Q: What does HSE06@PBE give for GaAl₂Sb₃ [Imm2, No. 44]?
A: The computed smallest direct gap is 1.323 eV.

Q: What does r²SCAN+rVV10 give for 2H-SiC(101̄0) (8.0 Å film with H-terminated surfaces)?
A: The computed smallest direct gap is 3.578 eV.
Experimentally, bulk SiC (3C, F-43m) has a smallest direct gap of 5.8 eV (X5v-X1c critical point transition, assigned with band calculation, reflectivity).

Task: estimate the WC result for Ga₃P₂As(112̄0) [P3m1, No. 156] (7.8 Å thick layer).
Answer: computed smallest direct gap 1.498 eV

Q: What does LDA give for InGaAl₂N₄(0 1 0) [Cm, No. 8] (6.5 Å thick layer)?
A: The computed smallest direct gap is 1.598 eV.

Task: estimate the PBE result for YSc₂Al₂N₅(1 0 0) [C2/m, No. 12] (18.4 Å thick layer).
Answer: computed smallest direct gap 0.683 eV

Q: What does PBE+D3 give for a freestanding sheet of ordered In₀.₅Ga₀.₅Se [R3m, No. 160] (3L)?
A: The computed smallest direct gap is 0.805 eV.

Q: What does PBE give for ordered Ga₀.₆Al₀.₄P(0 1 0) [Cm, No. 8] (5.7 Å thick layer)?
A: The computed smallest direct gap is 0.698 eV.

Q: What does PBE+rVV10L give for ZrSiC2 [R3m]?
A: The computed smallest direct gap is 1.011 eV.

Task: estimate the HSE06 result for MoSTe [P6₃mc, No. 186].
Answer: computed smallest direct gap 1.892 eV

Task: estimate the HSE06@PBE result for ordered Mg₀.₅Zn₀.₅Te(112̄0) [P3m1, No. 156] (4.4 Å thick layer).
Answer: computed smallest direct gap 3.605 eV

Task: estimate the HSE06@PBE result for 2H-SnS₂.
Answer: computed smallest direct gap 2.572 eV
Experimentally, it has a smallest direct gap of 2.88 eV (optical measurement).

Task: estimate the LDA result for a freestanding sheet of ordered HfSe₀.₇₅S₁.₂₅ [Cm, No. 8] (thickness 1 layer).
Answer: computed smallest direct gap 0.589 eV

Task: estimate the HSE06@PBE result for NaAlO₂(0 1 0) [Pna2₁, No. 33] (10.6 Å thick layer).
Answer: computed smallest direct gap 4.681 eV

Task: estimate the HSE06@PBE result for CdHgZnS₃(112̄0) [P3m1, No. 156] (8.2 Å thick layer).
Answer: computed smallest direct gap 2.300 eV

Q: What does PBE give for Ga3Al2P2As3 [Imm2]?
A: The computed smallest direct gap is 1.230 eV.

Q: What does PBE0@PBE give for the (110) surface of Pb2SSe [P4/mmm] (6.0 Å film)?
A: The computed smallest direct gap is 2.643 eV.
As measured, bulk PbS0.5Se0.5 (alloy, Fm-3m) has a band gap of 0.33 eV (300 K).